We ran r²SCAN on LiSbF6 in R-3 and found that its lattice constant c is 13.62 Å, its density is 3.964 g/cm³, its mean distance to the nearest neighbour is 1.909 Å and its shortest distance between two atoms is 1.894 Å. Measurements on it find a = 5.18, c = 13.6 Å (single crystal, single-crystal XRD).

We ran HSE on the (11-20) surface of TiSiC2 in R3m (7.9 Å film) (remark: doubtful: the cells may differ in a second way, such as a distortion that only some of them made, so their differences needn't come from the stated change) and found that its ionization energy is 4.41 eV.

We ran WC on HfTi2Ir2PdZnIn2 in Amm2 and found that its density of states within about 0.4 eV of the Fermi level is 0.555 states/eV per atom.

We ran GW (G0W0@r²SCAN) on alpha-SnS and found that its computed widest gap near the Fermi level is 1.312 eV and its computed gap between filled and empty levels is 1.312 eV. Experimentally, it has a band gap of 1.16 eV (orthorhombic (GeS-type, Pnma), single crystal, 20 K, x-polarised optical absorption).

We ran r²SCAN+D4 on a neutral Bi-on-Sr antisite in Sr2LuBiO6 in C2/m (30-atom cell, from the pure elements) and found that its formation energy is 5.04 eV.

When a (11-20)-oriented film of HfTe (about 7 Å thick, with Se for the outermost Te) is calculated with rev-vdW-DF2, the electron affinity is 3.71 eV.

We ran vdW-DF-cx on La2CuAuIn6 in Amm2 and found that its volume is 24.4 Å³ per atom.

When Sn3Ge3SeS3Te2 in Cm is calculated with GGA-PBEsol, the volume is 24.3 Å³ per atom.

When the (001) surface of scheelite-type BaWO4 (12.5 Å film) is calculated with GGA-PBEsol, the electron affinity is 2.35 eV.

When the (100) surface of TiPd2Sn in I4/mmm (6.4 Å film) is calculated with r²SCAN, the mean distance to the nearest neighbour is 2.713 Å, the distance between the film's outermost nuclei is 4.721 Å and the shortest distance between two atoms is 2.657 Å.

When the (100) surface of Ca4Sb2N in I4/mmm (9.5 Å film) is calculated with LDA (remark: doubtful: it includes the strain energy of another functional's geometry), the surface energy is 0.88 J/m².

When the (111) surface of AuAg3In8 in Pm-3m (3.8 Å film) is calculated with optB88-vdW (remark: doubtful), the density of states within about 0.2 eV of the Fermi level is 0.602 states/eV per atom.

We ran r²SCAN on the (100) surface of Sc5Sb4Se in Immm (8.1 Å film) and found that its mean distance to the nearest neighbour is 2.791 Å, its distance between the film's outermost nuclei is 6.682 Å and its shortest distance between two atoms is 2.657 Å.

When the neutral Ba vacancy (site 1 of 2) in NaBa3Ta2O9 in P-3m1 (30-atom cell) is calculated with PBEsol+SOC (remark: doubtful: a reported test of magnetic order or of stability may not show what is said of it), the density of states within about 0.4 eV of the Fermi level is 0.603 states/eV per atom.

We ran HSE on the (010) surface of LaNi2Al5 in Immm (14.0 Å film) and found that its density of states within about 0.2 eV of the Fermi level is 0.335 states/eV per atom.

We ran LDA on the (100) surface of Hf6C3N2O in C2/m (20.5 Å film) and found that its density of states within about 0.2 eV of the Fermi level is 0.255 states/eV per atom.